Calculated properties

LuBiS3 [R3c] was studied in r²SCAN+D4, where its net magnetic moment equals 0.00 μB per atom.

Within r²SCAN+rVV10, Hg2SO4 [P2/c] is found to have a density of 7.20 g/cm³, an energy above competing phases of -59 meV/atom and a cohesive energy of 3.36 eV/atom.

CuAsTe [P21/m] was studied in rev-vdW-DF2, where its net magnetic moment equals 0.00 μB per atom.

Within r²SCAN+rVV10, Ba3B2S6 [R-3c] is found to have a density of 3.61 g/cm³, an energy above competing phases of 26 meV/atom and a cohesive energy of 5.09 eV/atom.

Rb2PbSb4Te8 [P2/m] was studied in r²SCAN+rVV10, where its density equals 5.82 g/cm³, its energy above competing phases equals 20 meV/atom and its cohesive energy equals 2.81 eV/atom.

LiIn(TeO3)2 [P3] was studied in hybrid DFT (HSE06), where its computed least direct gap equals 5.15 eV.

Ti2TaMo4 [R-3m] was studied in DFT-PBEsol, where its density equals 10.02 g/cm³ and its states at Fermi level equals 1.01 per eV per atom.

The (102) surface of MoNiB2 [Pnma] (without spin polarization) was studied in DFT (r2SCAN), where its work function equals 4.14 eV.

Within hybrid DFT (HSE06), chalcopyrite ZnSiAs2 is found to have a computed least direct gap of 1.77 eV. Experiment gives it a smallest direct gap of 2.12 eV (300 K, reflectance spectra).

Within r²SCAN+rVV10, BaCuF4 [Cmc21] is found to have a formation energy of -3.08 eV per atom.

Within DFT (r2SCAN), CaPbO3 [C2/m] is found to have a volume of 15.7 Å³ per atom.

Within DFT (r2SCAN), Na2Tl [P-3m1] is found to have a formation energy of -0.11 eV per atom.

Within DFT (r2SCAN), BiInO3 [R3c] is found to have a density of 8.52 g/cm³, an energy above competing phases of 31 meV/atom and a cohesive energy of 4.18 eV/atom.

InHfBr3F2 [Cm] was studied in r²SCAN+rVV10, where its density equals 5.09 g/cm³, its energy above competing phases equals 94 meV/atom and its cohesive energy equals 4.40 eV/atom.

Within r²SCAN+rVV10, RbK2CuS2 [C2/c] is found to have a density of 2.60 g/cm³, an energy above competing phases of 0 meV/atom and a cohesive energy of 3.23 eV/atom.

CsCo2Sb2 [I4/mmm] was studied in DFT (r2SCAN), where its largest atomic moment equals 1.60 μB, its magnetisation equals 0.00 T, its size of the spin polarisation at Fermi level equals 0.0 % and its lead of parallel spins over the best other order equals -68 meV per magnetic atom.

Within r²SCAN+rVV10, Rb2PdI6 [I4/mmm] (remark: without LO-TO splitting) is found to have a highest zone-center phonon frequency of 209 cm⁻¹.

Within DFT-PBEsol, AgAu2 [I4/mmm] is found to have a logarithmic mean energy of the phonons that couple of 9.9 meV and a product of λ and the phonons' mean square energy of 21 meV².

PdTa2Se6 [C2/m] was studied in DFT-PBEsol, where its spin polarisation of the current, negative for the minority spin equals 0.0 % and its ratio of the highest to the middle plasma frequency equals 2.5.

LaBe2Si2 [I4/mmm] was studied in DFT (r2SCAN), where its volume equals 16.1 Å³ per atom.

Rh6BiSbAs3 [P-6m2] was studied in DFT (r2SCAN), where its formation energy equals -0.42 eV per atom.

Within r²SCAN+rVV10, Pd2TeCl2 [Ibam] is found to have a formation energy of -0.55 eV per atom.

AgGaTe2 [P-4m2] was studied in hybrid DFT (HSE06), where its volume equals 30.9 Å³ per atom. In the lab, AgGaTe2 (I-42d) shows a volume of 29.51 Å³/atom (diffraction).

Within hybrid DFT (HSE06), NbNBr2 [Imm2] is found to have a computed band gap of 1.40 eV.

Within hybrid DFT (HSE06), BeCO3 [Cc] is found to have a computed band gap of 7.45 eV.

orthorhombic KCdF3 [Pnma] was studied in a symmetry test for polarity (on r²SCAN's structure), where its ideal switching field equals 0.0 MV/cm.

Within r²SCAN+rVV10, LiCaP [Pnma] is found to have a net magnetic moment of 0.00 μB per atom.

Within r²SCAN+rVV10, NaZn2InTe4 [I-42m] is found to have a static dielectric constant of 9.9.

Within DFT (r2SCAN), Cs2MgF4 [I4/mmm] is found to have an electronic permittivity of 2.32, a lowest optical vibration at Γ of 66 cm⁻¹ and a highest vibration at Γ, with the longitudinal shift of 529 cm⁻¹.

CsCuICl2 [I4/mcm] was studied in r²SCAN+rVV10, where its net magnetic moment equals 0.00 μB per atom.

KBaCoF6 [F-43m] was studied in r²SCAN+U, where its formation energy equals -3.11 eV per atom.

YTaC2 [R-3m] was studied in DFT (r2SCAN), where its computed band gap equals 0.00 eV.